1. Co3 Hg1 Mg2 O6 (P3m1, No. 156): GGA-PBE ρ 6.741 g/cm³, nearest-neighbor distance averaged over all atoms 2.071 Å, lattice parameter along the a axis 2.970 Å, length of lattice vector c 16.84 Å, average nearest-neighbor distance at the 6-coordinate Hg site 2.793 Å
2. CrZrN2 (P4/mmm): GGA-PBE lowest ω_opt(Γ) (< 0 if imaginary) 162.5 1/cm
3. In5AlP2As4 (Pm), -0.8% biaxial strain in the (001) plane: PBE0 computed band gap Eg 1.52 eV
4. S2 Se1 Te1 Zn4 (P3m1, No. 156), +3% [0001] uniaxial strain: GGA-PBEsol average lateral strain -0.704 %
5. indium sulfide (R-3m, No. 166), in the Sb2S3 lattice: PBE+D3(BJ) (remark: doubtful) ε∞ (isotropic average) 8.225, directionally averaged long-wavelength refractive index 2.868; vs observed: In2S3 (β, I41/amd): electronic permittivity 6.5 (300 K, n-type); In2S3 (γ, P-3m1): refractive index 3.06 (300 K, As-doped)
6. Cd2 Cl1 F1 O1 (Cmme, No. 67): GGA-PBEsol (remark: doubtful: it includes the strain energy of another functional's geometry) formation enthalpy -1.31 eV atom⁻¹
7. Pt1 S4 Ti1 (P2/m, No. 10): SevenNet-l3i5+D3(BJ) (machine-learned potential) volume 18.2 Å3/atom
8. gallium selenide, 2D form: HSE06@PBE computed direct band gap 2.700 eV
9. Cd1 Te4 Zn3 (P3m1, No. 156), ε_biax = -2.4% in the (0001) plane: PBE0@PBE computed direct band gap 2.464 eV
10. Br2 K1 Li1 (P4/mmm, No. 123): GGA-PBE computed band gap Eg 3.01 eV
11. Ti4Si3Ge (Fmmm): MACE-MPA-0 (machine-learned potential) volume 14.9 Å3/atom
12. Na2TaNbO6 (Pm): SCAN (remark: doubtful: it includes the strain energy of another functional's geometry) formation enthalpy -2.77 eV atom⁻¹
13. Nb1 W2 (I4/mmm, No. 139): SevenNet-0 (machine-learned potential) incompressibility 258 GPa
14. Ga1 In1 P1 Sb1 (R3m, No. 160), at a pressure of 3 GPa: MACE-MPA-0 (machine-learned potential) volume 26.7 Å3/atom
15. body-centered cubic gold: GGA-PBEsol volume 17.1 Å3/atom; vs observed: Au (Fm-3m): volume 16.88 Å³/atom (293 K, diffraction)
16. Co1 Ni1 Si4 (P4/mmm, No. 123): SevenNet-0 (machine-learned potential) volume 13.1 Å3/atom